Simulation summary

Al2CTe [#122] was studied in the study of doping limits (r2SCAN, against HSE06's band edges), where its p-type Fermi-level pinning energy above the valence-band maximum equals 0.55 eV and its depth of the n-type pinning level below the bottom of the conduction band equals -1.62 eV.
Within G0W0 with the Bethe-Salpeter equation (from r2SCAN), Cd2Ca3O5 [#12] is found to have a lowest G₀W₀-BSE excitation energy at Q = 0 of 4.13 eV and a calculated binding energy of the exciton associated with the optical gap of 0.27 eV.
Within r2SCAN+rVV10, K5As4 [C2/m] is found to have a rigidity modulus of 13 GPa and a modulus of elasticity of 33 GPa.
MnCuS2 [#33] was studied in the study of a magnetic slab (r2SCAN), where its surface enhancement of the magnetic moment of the most magnetic element equals -0.15 μB.
Within r2SCAN, V2Ti6C3N4 [#139] is found to have a V/N of 10.2 Å^3/atom.
Within r2SCAN, Mg3Ag5 [P-4m2] is found to have a V/N of 17.8 Å^3/atom.
Within RPBE, Cu15Pt8Li(113) surface [#69] (remark: on the LiPt4Cu7 side of (113), O next to Cu, Li and Pt, H to Cu and Pt) is found to have a dissociative chemisorption energy of H2O with fragments on neighbouring sites at the RPBE level of -0.30 eV.
LiGeIrO4(101) surface [#91] was studied in r2SCAN (remark: may be polar), where its γ_surf equals 1.34 J m-2.
Al2CaBaLi2N4 [#14] was studied in r2SCAN, where its V/N equals 12.8 Å^3/atom.
Within HSE06, cubic InN is found to have a calculated lowest direct bandgap of 0.50 eV and a density ρ of 6.91 g/cm^3. Experiment gives InN (F-43m) a band gap of 0.61 eV (zincblende, direct) and a density of 6.97 g/cm³ (cubic, X-ray).
AlGaPt5Ni(112) surface [#123] was studied in r2SCAN (remark: on (112), with the saddle 0.15 eV below the gas), where its energy barrier for dissociating gaseous H2O on the surface (r²SCAN) equals 0.00 eV.
Within a search for surface states (r2SCAN), pyrite-type ZnO2 is found to have a calculated in-gap extent of unoccupied surface states below the bulk CBM of 0.30 eV, a calculated extent of occupied surface states into the band gap of 0.12 eV and a calculated portion of the bandgap spanned by surface states of 0.42 eV.
Within r2SCAN, ScTiW2 [P4/nmm] is found to have a max. atomic moment of 0.55 μB, a saturation magnetization of 0.00 T, an unsigned degree of spin polarisation at E_F of 0.00 % and an energy gain of the FM state over the most stable alternative spin configuration of -5.9 meV per magnetic atom.
VBaO3 [#127] was studied in HSE06, where its V/N equals 12.3 Å^3/atom.
Within r2SCAN+rVV10, against HSE06's band edges, interstitial H in Ag2HgSiTe4 [I-4] is found to have a donor ionization energy of 0.65 eV, an acceptor ionization energy of 0.51 eV, a deepest defect level measured from the nearest band edge of 0.51 eV and a formation energy of interstitial H⁺ with the Fermi level at the valence band maximum of 1.04 eV.
InP [P42/mnm] was studied in PBEsol, where its V/N equals 26.8 Å^3/atom. Experimentally, InP (F-43m) has a volume of 25.41 Å³/atom (diffraction).